{"formula": "D022 HfAl3", "sg": "I4/mmm", "xc": "DFT-PBE", "volume [Å³/atom]": 17.3}
{"formula": "VFeSb", "sg": "F-43m", "case": "keeping the NbFeSb lattice", "xc": "DFT-PBEsol", "mean distance to the nearest neighbour [Å]": 2.550, "mean distance from the V site to its 4 nearest neighbours [Å]": 2.550}
{"formula": "NaN3", "sg": "R-3m", "case": "+3% uniaxial strain along [0001]", "xc": "DFT (LDA)", "hole mass (harmonic mean over directions) [m_e]": 2.030, "energy relative to the unstrained cell [meV/atom]": 3.458, "uniaxial stress, positive in tension [GPa]": 2.957}
{"formula": "wurtzite InN", "xc": "revPBE", "volume [Å³/atom]": 16.7, "measured": "volume = 15.39 Å³/atom (diffraction)"}
{"formula": "B2AsSb", "sg": "P-4m2", "case": "+2.4% (001) biaxial strain", "xc": "DFT-PBEsol", "lowest optical phonon at the zone centre (negative if imaginary) [cm⁻¹]": 154.3}
{"formula": "TiNbRu2", "sg": "P4/mmm", "xc": "SevenNet-l3i5 (machine-learned potential)", "volume [Å³/atom]": 15.3}
{"formula": "zinc-blende InP", "sg": "F-43m", "case": "-2% uniaxial strain along [111]", "xc": "DFT-HSE06", "calculated smallest direct gap [eV]": 1.272, "measured": "unstrained InP (sphalerite, F-43m): band gap = 1.35 eV (at Γ)"}
{"formula": "Ta2RuCu", "sg": "I4/mmm", "xc": "DFT-PBEsol", "bulk modulus [GPa]": 234}
{"formula": "wurtzite ZnTe", "sg": "P63mc", "xc": "HSE06@PBE", "calculated band gap [eV]": 2.25, "measured": "ZnTe (P63mc): band gap = 2.3 eV (nanostructure, micro-photoluminescence of single nanowires at room temperature)"}
{"formula": "TiAgAl", "sg": "I4mm", "xc": "DFT-PBE", "volume [Å³/atom]": 16.6}
{"formula": "ZrTe", "sg": "P-6m2", "xc": "DFT-PBE", "energy of formation [eV/atom]": -0.92}
{"formula": "δ-AuSn", "sg": "P63/mmc", "xc": "DFT-PBEsol", "phonon-limited resistivity at 300 K [μΩ cm]": 11.0, "measured": "resistivity = 10 μΩ cm (nickel arsenide structure, 298 K, approximate)"}